When orthorhombic SnGe3O8 [Cmmm] ([010] axis strained uniaxially by +1.2%) is calculated with PET-OMat-S (machine-learned potential), the volume is 10.6 Å³/atom.

We ran revPBE on rhombohedral K4ZnP2 [R-3m] (biaxially strained by -0.5% in the (0001) plane) and found that its volume is 35.3 Å³/atom. In experiments on unstrained K4ZnP2 (R-3m), the volume is 34.53 Å³/atom (diffraction).